DFT results

Formula, Symmetry, System, Theory, Remark, Formation energy [eV/atom], measured
Sb3As4P, "R3m, rhombohedral", -, MACE-MPA-0 (machine-learned potential), doubtful: it relaxed to a cell whose proportions differ from the given one's by over 8%, 0.03, -
ordered PbS0.5Se0.5, "P4/mmm, tetragonal", -, DFT-LDA, doubtful: it includes the strain energy of another functional's geometry, -0.64, -
ordered Si0.5Ge0.25Sn0.25, "Cm, monoclinic", -, PET-OMat-S (machine-learned potential), -, 0.31, -
Ti2GeO6, "C2, monoclinic", -, DFT (PBEsol), -, -2.59, -
ordered Ge0.5Si2.5N4, "Pm, monoclinic", -, PET-OMAD-S (machine-learned potential), -, -1.07, -
TiSn2SSe5, "Cm, monoclinic", -, PBE+D3(BJ), -, -0.59, -
ordered NiGaS2Br1.5Cl0.5, -, isolated sheet, PET-OMat-S (machine-learned potential), -, -0.54, -
BaPb3S4O12, "Pm, monoclinic", -, optB88-vdW, doubtful: it includes the strain energy of another functional's geometry, -1.76, -
ordered Hf0.5Zr0.5O2, "Pc, monoclinic", -, r2SCAN+D3(BJ)-ATM, -, -3.79, -
ordered Hf0.5Zr0.5Si0.5Ge0.5O4, "I-4m2, tetragonal", -, r2SCAN meta-GGA, doubtful: it includes the strain energy of another functional's geometry, -3.15, -
CsRb2Ga9, "I-4m2, tetragonal", -, DFT (PBEsol), doubtful: it includes the strain energy of another functional's geometry, -0.21, -
ilmenite-type lithium tantalate, -, -, r2SCAN meta-GGA, doubtful: it includes the strain energy of another functional's geometry, -2.93, "LiTaO3 (hexagonal, R3c): formation enthalpy = -1419.2 kJ/mol (298 K)"
ScAlO3 perovskite, Pnma, -, DFT (PBE), -, -3.26, -
Al3InBP5, "Cm, monoclinic", -, rSCAN, doubtful: it includes the strain energy of another functional's geometry, -0.48, -
Hf4C3N, "Pm-3m, cubic", -, r2SCAN meta-GGA, doubtful: it includes the strain energy of another functional's geometry, -1.45, -
WC-type ZrS, P-6m2, -, PW91, doubtful: it includes the strain energy of another functional's geometry, -1.77, -
ordered Sr0.5Ca0.5HfO2F2, "Pm, monoclinic", -, DFT (PBE), -, -3.55, -
BeZnSe2, "P3m1, trigonal", -, DFT (PBE), -, -0.70, -
ordered Cd0.8Hg0.2S0.2Se0.8, "R3m, rhombohedral", -, DFT (PBEsol), -, -0.49, -
zinc-blende ZnS, "F-43m, cubic", -, DFT-LDA, doubtful: it includes the strain energy of another functional's geometry, -0.89, "formation enthalpy = -206 kJ/mol (298 K, thermochemical tables)"
Ti3Sn, "Pm-3m, cubic", -, PET-OMAD-S (machine-learned potential), -, -0.32, -
ZrSnTe4, "P2/m, monoclinic", "isolated sheet, 1 layer", PET-MAD-S 1.6 (machine-learned potential), doubtful: it includes the strain energy of another functional's geometry, -0.56, -
Sc3AlIn2N6, "C2/m, monoclinic", -, DFT (PBEsol), doubtful: it includes the strain energy of another functional's geometry, -1.14, -
Ag2Bi2TeSCl4, "Amm2, orthorhombic", -, DFT (PBEsol), -, -0.59, -
ordered Ba0.5Sr1.5H3NSe6, "P-6, hexagonal", -, r2SCAN meta-GGA, -, -0.57, -
ordered VW0.5Mo0.5S4, "Pmm2, orthorhombic", -, vdW-DF-cx, doubtful: it includes the strain energy of another functional's geometry, -1.04, -
InGaO3, R32, -, RPBE, -, -1.58, -
ordered WReS2Te0.5Se1.5, "Pm, monoclinic", -, PET-OMat-S (machine-learned potential), doubtful: it includes the strain energy of another functional's geometry, -0.38, -
SnGeO4, Pc, -, r2SCAN+D3(BJ)-ATM, -, -1.60, -
HgSbS3, "P-1, triclinic", -, PBE+D3(BJ), -, -0.07, -
ordered BiSbS0.5Te2.5, "Pm, monoclinic", "isolated sheet, 1 layer", PBE+D3, doubtful: it includes the strain energy of another functional's geometry, -0.11, -
Al2CS, "R3m, rhombohedral", -, DFT (PBE), doubtful: it includes the strain energy of another functional's geometry, 0.04, -